First-principles data

According to SG4, tetragonal ordered Ga0.5Al0.5N in P4/nmm (under an applied pressure of 10 GPa) has an average volume per atom of 8.5 A^3/atom. According to HSE06, Sr6SnGeNF in F-43m has an average volume per atom of 27.7 A^3/atom. At the r²SCAN level, cubic Rh3Sb in Pm-3m (biaxial ε_∥ = -1.2%, (001) plane) shows an average volume per atom of 14.9 A^3/atom. At the PBEsol level, CaMnCr4Se8 in F-43m (+1% uniaxial strain along [111]) shows an average volume per atom of 22.1 A^3/atom. At the MACE-MPA-0 (machine-learned potential) level, rhombohedral C4TaVW2 in R-3m shows an average volume per atom of 10.2 A^3/atom. At the PBEsol level, rhombohedral KMg4Sb3 in R-3m shows an average volume per atom of 29.9 A^3/atom. According to r²SCAN, monoclinic ordered Sr2Zn0.5Cd0.5Bi2 in Cm (biaxial ε_∥ = +2.4%, (001) plane) has an average volume per atom of 35.5 A^3/atom. At the PBEsol level, monoclinic Al2P4Sr3 in C2/c shows an average volume per atom of 24.3 A^3/atom. According to LDA, BiMoN3 in Cmcm has an average volume per atom of 13.8 A^3/atom. At the vdW-DF-cx level, hexagonal IrNbRu in P63/mmc shows an average volume per atom of 15.2 A^3/atom. According to mBEEF, rhombohedral Nb3Ta2W in R-3m has an average volume per atom of 17.7 A^3/atom. At the HSE06 level, trigonal lithium niobate shows an average volume per atom of 10.5 A^3/atom. Experimentally, it has a volume of 10.55 Å³/atom (diffraction). At the r²SCAN level, orthorhombic AgSe3SrY in Cmcm shows an average volume per atom of 25.8 A^3/atom. At the HSE06 level, orthorhombic Ca3OSi in Imma (biaxial ε_∥ = +1%, (001) plane) shows an average volume per atom of 21.1 A^3/atom. When unstrained Ca3OSi (Pnma) is measured, the volume is 20.98 Å³/atom (diffraction). According to optPBE-vdW, OsAlO4 in P21/c has an average volume per atom of 10.2 A^3/atom. At the LDA level, tetragonal NNiSiY in P4/nmm shows an average volume per atom of 13.0 A^3/atom.